Computed values

With BLYP, we obtain for WOCl4 in I4 a highest phonon at Γ with LO-TO splitting of 866 cm⁻¹.
Calculations on hcp Sc in P6_3/mmc with r2SCAN+D4 yield a bulk modulus of 58 GPa. As measured, it has a bulk modulus of 56.6 GPa (CRC Handbook value).
Calculations on zincochromite (ZnCr2O4) with PBE yield a bulk modulus of 178 GPa. When it is measured, the bulk modulus is 183.1 GPa (spinel).
Calculations on USi2 in I41/amd with rVV10 yield an energy of formation of -0.32 eV per atom. In experiments on it, the formation enthalpy is -0.4481 eV/atom (tetragonal, 298 K).
With r2SCAN, we obtain for CoTiO3 in R-3 a lattice constant a of 5.058 Å and a lattice constant c of 13.843 Å. Measurements on it find a = 5.066, c = 13.918 Å (ilmenite type, 298 K, X-ray diffraction).
Calculations on α-Li3N with HSEsol yield a calculated band gap of 2.05 eV. Measurements on it find a band gap of 2.18 eV (hexagonal alpha-Li3N, single crystal, optical measurement).
With r2SCAN+rVV10, we obtain for orthorhombic TbMnO3 (remark: in its own antiferromagnetic order; 4f moments left out) a net moment of 0.00 μB per atom.
Calculations on KGaSnSe4 in I222 with rVV10 yield a lattice constant a of 6.554 Å, a lattice constant b of 8.179 Å and a lattice constant c of 8.175 Å.
With rev-vdW-DF2, we obtain for Ga2Sn2S5 in Pna2_1 a lattice constant a of 12.462 Å, a lattice constant b of 6.251 Å and a lattice constant c of 10.927 Å. In experiments on it, a = 12.41, b = 6.22, c = 10.88 Å (diffraction, on the paper's own axes).
With LAK, we obtain for rock-salt RbCl in Fm-3m an elastic constant C33 of 51.2 GPa, an elastic constant C44 of 4.8 GPa and an elastic constant C66 of 4.8 GPa. In the lab, it shows a C44 of 4.7 GPa (295 K).
With PBE, we obtain for orthorhombic OsB2 in Pmmn an isotropic shear modulus of 170 GPa, an isotropic Young's modulus of 431 GPa, an isotropic Poisson's ratio of 0.270, an elastic constant C11 of 539 GPa, an elastic constant C12 of 177 GPa and an elastic constant C13 of 125 GPa. Experimentally, it has a Young's modulus of 410 GPa (polycrystal, nanoindentation).
Calculations on zinc-blende BP in F-43m with HSE06 yield an energy of formation of -0.49 eV per atom. In experiments on it, the formation enthalpy is -115 kJ/mol (give or take 0.024, from β-rhombohedral boron and white phosphorus, at 298 K, by fluorine combustion calorimetry).
With PBE0, we obtain for LaFe4Sb12 in Im-3 an energy of formation of -0.09 eV per atom.
Calculations on Ag5IO6 in R-3c with LDA yield a lattice constant a of 5.740 Å and a lattice constant c of 32.272 Å. Measurements on Ag5IO6 (R-3c) find a = 5.937, c = 32.147 Å (diffraction).
With PBEsol, we obtain for LiH in Fm-3m a lattice constant a of 3.979 Å. Experimentally, LiH (Fm-3m) has a = 4.083 Å (rock-salt, 298 K, natural lithium, x-ray diffraction).
With DD-r2SCANH, we obtain for pyrope (Mg3Al2Si3O12) (single point on the r2SCAN geometry) a calculated least direct gap of 9.25 eV. As measured, it has a band gap of 8.7 eV (pyrope, 300 K, normal-incidence specular reflectance).
Calculations on spinel HgCr2S4 with rev-vdW-DF2 yield a volume of 19.3 Å³ per atom.
With optB86b-vdW, we obtain for LaIr3 in R-3m a lattice constant a of 5.378 Å and a lattice constant c of 26.551 Å. Experimentally, it has a = 5.32, c = 26.34 Å (rhombohedral PuNi3 type, hexagonal setting, diffraction).
With HSEsol, we obtain for Eu3Sb4S9 in Pnma a spin moment of Eu of 6.89 μB.
With r2SCAN+rVV10, we obtain for triclinic CuWO4 in P-1 a cohesive energy of 5.82 eV per atom.
With PBE0, we obtain for β-CdP2 in P43212 a calculated least direct gap of 2.97 eV. In experiments on it, the band gap is 2.02 eV (single crystal, 293 K).
With optB88-vdW, we obtain for vacancy-ordered double perovskite Cs2SnI6 a lattice constant a of 11.660 Å. Experimentally, it has a = 11.653 Å (powder, diffraction).
Calculations on ilmenite NiTiO3 in R-3 with MS2 yield a lattice constant a of 5.022 Å and a lattice constant c of 13.711 Å. When it is measured, a = 5.03, c = 13.79 Å.
With SCAN, we obtain for chalcopyrite CdSiP2 a lattice constant a of 5.665 Å and a lattice constant c of 10.491 Å. Experiment gives it a = 5.679, c = 10.431 Å (chalcopyrite, 298 K).
With PBE, we obtain for Li in Im-3m an elastic constant C33 of 15.0 GPa, an elastic constant C44 of 11.3 GPa and an elastic constant C66 of 11.3 GPa. As measured, Li (Im-3m) has a C44 of 8.78 GPa (bcc, single crystal, 298 K).
Calculations on FePS3 in C2/m with PBEsol, harmonic, on the crystal relaxed again in that (remark: without LO-TO splitting) yield a top optical phonon of 555 cm⁻¹. Experiment gives it a highest zone-centre phonon of 579 cm⁻¹ (single crystal, 295 K, Raman).
With diffusion Monte Carlo, we obtain for orthorhombic SiS2 (after r2SCAN+rVV10 structural relaxation) a cohesive energy of 4.34 eV per atom. In experiments on it, the cohesive energy is 4.21 eV per atom (heats of formation).
Calculations on sylvanite (AgAuTe4) with BEEF-vdW, Reuss's bound, as under hydrostatic pressure yield a bulk modulus of 25 GPa. As measured, it has a bulk modulus of 41.1 GPa (low-pressure monoclinic P2/c, single crystal, 300 K, high-pressure XRD).
With HSE06, we obtain for NdB6 in Pm-3m (remark: 4f levels left out) a calculated band gap of 0.00 eV.
With HSE06, we obtain for LaPt in Cmcm an energy of formation of -1.28 eV per atom. As measured, it has a formation enthalpy of -199 kJ/mol (298 K, high temperature calorimetry).
Calculations on alpha-Rh2O3 with r2SCAN+rVV10 yield an energy of formation of -0.93 eV per atom. Experimentally, Rh2O3 (phase not stated) has a formation enthalpy of -0.794 eV/atom (298 K).
With PBE0, we obtain for wurtzite CdSe (after r2SCAN+rVV10 structural relaxation) a calculated least direct gap of 2.18 eV. Experimentally, it has a band gap of 1.74 eV (300 K).